At the revPBE+D3 level, rock-salt RbCl (Fm-3m) shows a bulk modulus of 14 GPa. As measured, it has a bulk modulus of 16.22 GPa (rock salt, single crystal, from stiffness constants). According to BLYP, CoPdO2 delafossite has a bulk modulus of 181 GPa. In the lab, it shows a bulk modulus of 224 GPa (3-layer polytype, powder, high-pressure XRD to 10 GPa).